Calculated properties

When a (010)-oriented surface of CdPb5Se6 [C2/m, monoclinic] (slab thickness = 12.8 Å) is calculated with BLYP, the IP is 4.42 eV.

When the (100) surface of Cd4AsSe2I [I-42m] (6.2 Å film) is calculated with hybrid DFT (HSE06), the IP is 5.86 eV.

When an atomically thin sheet of MoWS2Te2 is calculated with hybrid DFT (HSE06) (remark: doubtful), the IP is 4.72 eV.

When a (100)-oriented surface of TlLi2AsS4 [I-42m, tetragonal] (slab thickness = 16.5 Å) is calculated with HSE12+SOC, the IP is 6.66 eV.

We ran DFT (PBEsol) on a (010)-oriented surface of AlGaN2 [Pna21, orthorhombic] (slab thickness = 15.7 Å) and found that its IP is 5.96 eV.

When a neutral missing Ge atom (site 2 of 2) in a sheet of germanium diarsenide (48-atom host supercell) is calculated with DFT (PBEsol), the IP is 5.00 eV.

We ran DFT (PBEsol) on an atomically thin sheet of H2P2ZrO6 and found that its IP is 6.56 eV.

We ran rev-vdW-DF2 on the (11-20) surface of CuIrS2 [R-3m] (10.7 Å film) and found that its IP is 5.32 eV.

We ran HISS on a (010)-oriented surface of Ga5PAs2Sb2 [Cm, monoclinic] (slab thickness = 8.2 Å) and found that its IP is 5.50 eV.

When the (11-20) surface of HgIn4P4S [R3m] (8.3 Å film) is calculated with hybrid DFT (HSE06), the IP is 5.85 eV.

When a (100)-oriented surface of AlCsH2 [Cmcm, orthorhombic] (slab thickness = 5.9 Å) is calculated with r²SCAN+SOC, the IP is 1.75 eV.

We ran hybrid DFT (HSE06) on the (11-20) surface of MgAcReO6 [P312] (5.2 Å film) and found that its IP is 7.17 eV.

We ran DFT (PBEsol) on a (11-20)-oriented surface of HgLiKF6 [P312, trigonal] (slab thickness = 8.1 Å) (remark: doubtful: the cells may differ in a second way, such as a distortion that only some of them made, so their differences needn't come from the stated change) and found that its IP is 7.72 eV.

We ran DFT (r2SCAN) on an atomically thin sheet of CdMgI4 [P2/m, monoclinic] (1 monolayer) and found that its IP is 6.64 eV.

We ran PBEsol+D3(BJ) on the (110) surface of Li2O [Fm-3m] (14.6 Å film) and found that its IP is 4.97 eV.

When a (110)-oriented surface of AgYBaSe3 [Cmcm, orthorhombic] (slab thickness = 8.1 Å) is calculated with HSE12s, the IP is 5.30 eV.

When an atomically thin sheet of germanium telluride is calculated with DFT (LDA), the IP is 4.79 eV.

We ran DFT (PBEsol) on a neutral missing Ti atom in a sheet of TiSnO3 (30-atom host supercell) and found that its IP is 5.56 eV.

When a (110)-oriented surface of LaSO [Cmce, orthorhombic] (slab thickness = 10.7 Å) is calculated with DFT (r2SCAN), the IP is 3.81 eV.

We ran r²SCAN+D3(BJ)-ATM on a (110)-oriented surface of ZnSr2PAs [Cmc21, orthorhombic] (slab thickness = 12.2 Å) and found that its IP is 2.71 eV.

When a (100)-oriented surface of AlAgMg2S4 [I-42m, tetragonal] (slab thickness = 5.7 Å) is calculated with PBEsol+D3(BJ), the IP is 5.89 eV.

When Pb substituting for Sc in a sheet of ScPS4 (1 in 6) is calculated with DFT (PBEsol), the IP is 6.25 eV.

When the (101) surface of anatase TiO2 [I41/amd] (3.5 Å film) is calculated with HSE12s, the IP is 9.22 eV. Experimentally, it has an ionisation energy of 8.07 eV ((101) face, photoelectron spectroscopy).

We ran DFT (r2SCAN) on the (001) surface of Ni2PtF8 [C2/m] (8.3 Å film) (remark: not the ground state) and found that its IP is 7.39 eV.